tetragonal Sr₂TiTaO₆ [P4/mmm], substitutional Ba on the Sr site (BaSr), 1 in every 8 substituted | DFT (PBE) | electronic density of states near the Fermi level (within about 0.4 eV) 0.218 states/eV per atom
orthorhombic W₃MoS₈ [Imm2], neutral W vacancy (VW) (site 1 of 2), cell size N_atoms = 24 | PBE+D3(BJ) (remark: doubtful: the moment doesn't fit the electron count, so bands are partly filled on this k-mesh) | calculated HOMO-LUMO gap 0.000 eV
orthorhombic Al₃GaN₃As [Amm2] | r2SCAN+rVV10 (remark: doubtful: the k-mesh, or the interpolation on it, may be too coarse) | electronic density of states near the Fermi level (within about 0.4 eV) 0.087 states/eV per atom
NiFe, (101) film, ~10 Å thick, outermost Fe replaced by Pt | DFT (PBEsol) (remark: doubtful: the result may have an error that comes from the set-up or the analysis) | nearest-neighbour distance from a substitution site to the rest of the slab 2.483 Å
zinc-blende CdSe [F-43m], (110) surface, 13.1 Å film | DFT (PBE) | electron affinity (EA) 4.6 eV [expt.: CdSe (hexagonal, P63mc): electron affinity = 4.95 eV]
TiPdSi2 [Pmn21], (100) surface, 5.9 Å film | MACE-MPA-0 (machine-learned potential) | γ_surf 1.3 J/m²
Ni2GeSi [P21] | MACE-MPA-0 (machine-learned potential) | volume per atom 12 Å^3/atom
AgTcO4 [I41/a], (001) surface, 11.1 Å film | WC | VBM depth below vacuum 6.8 eV
orthorhombic Ti₂ZrTaGe₄Si₄ [C222] | PET-OMAD-S (machine-learned potential) | Hill shear modulus 97.87 GPa | Hill-averaged Young's modulus 235.8 GPa | highest Γ-point phonon frequency of the simulation cell 376.5 1/cm | TiTaGe₂Si₂–TiZrGe₂Si₂ mixing energy (F222 endmembers as reference) -3.217 meV/atom | Poisson's ratio (Hill) 0.205 | longitudinal wave speed c_L in a polycrystal 6.161 km s⁻¹
trigonal Cu₂GaAlO₄ [P-3m1] | HSE03 | calculated E_gap 2.6 eV [expt.: CuAl0.5Ga0.5O2 (alloy, R-3m): band gap = 2.84 eV (optical absorption)]
K4BePAs [R3m], (11-20) surface, 5.7 Å film | DFT (PBE) | electron affinity (EA) 1.5 eV
hexagonal close-packed Tc, (0001) surface, 4.4 Å thick layer | DFT (PBEsol) | γ_surf 2.6 J/m²